Within r2SCAN+rVV10, rhombohedral Al3SnGeSb3 [No. 160] is found to have an average volume per atom of 29 Å3/atom.
Within r2SCAN+U, monoclinic Fe2O3 [No. 12] is found to have an average volume per atom of 11 Å3/atom. Experiment gives Fe2O3 (R-3c) a volume of 10.04 Å³/atom (diffraction).